{"compound": "MoNi2Zn(1 1 0) surface", "space_group": "P4/mmm", "system": "film thickness 9.3 Å", "method": "hybrid DFT (HSE06)", "work function Φ [eV]": 4.37}
{"compound": "RhPt2(0 0 1) surface", "space_group": "I41/amd", "system": "film thickness 5.8 Å", "method": "DFT (r2SCAN)", "work function Φ [eV]": 5.45}
{"compound": "Au3AgIn5", "space_group": "I-4m2", "system": "(100) surface, 9.2 Å film", "method": "DFT (PBEsol)", "work function Φ [eV]": 4.30}
{"compound": "SrAg2GaS4", "system": "(100)-oriented film, thickness t ≈ 10 Å (ordered-cell indices)", "method": "DFT (PBEsol)", "work function Φ [eV]": 5.97}
{"compound": "beta-niobium subcarbide(10-10) surface", "system": "film thickness 10.9 Å", "method": "r2SCAN+SOC", "work function Φ [eV]": 3.52}
{"compound": "nickel monoaluminide(11-20) surface", "space_group": "P3m1", "system": "film thickness 8.2 Å", "lab value": "NiAl (Pm-3m): work function = 4.8 eV (single crystal, (110) face)", "method": "DFT (r2SCAN)", "work function Φ [eV]": 4.33}
{"compound": "Ag2Cu3", "system": "(101)-oriented film, around 8 angstroms thick, outermost silver swapped out for iridium", "method": "rVV10", "work function Φ [eV]": 5.10}
{"compound": "Ti2Au3", "space_group": "P4/nmm", "system": "(100) surface, 6.7 Å film", "method": "DFT (PBEsol)", "work function Φ [eV]": 4.15}
{"compound": "Zr2VN2(1 1 0) surface", "space_group": "C2/m", "system": "film thickness 8.2 Å", "method": "DFT (r2SCAN)", "work function Φ [eV]": 2.89}
{"compound": "Y2CuSe(1 0 0) surface", "space_group": "Cmcm", "system": "film thickness 11.6 Å", "method": "vdW-DF3-opt1", "work function Φ [eV]": 3.10}
{"compound": "orthorhombic nickel monosilicide(0 0 1) surface", "space_group": "Pnma", "system": "film thickness 13.8 Å", "lab value": "NiSi (Pnma): work function = 4.82 eV", "method": "vdW-DF2", "work function Φ [eV]": 4.95}
{"compound": "Ga2AsSb(0 0 1) surface", "space_group": "P21", "system": "film thickness 10.9 Å", "method": "r2SCAN+SOC", "work function Φ [eV]": 3.94}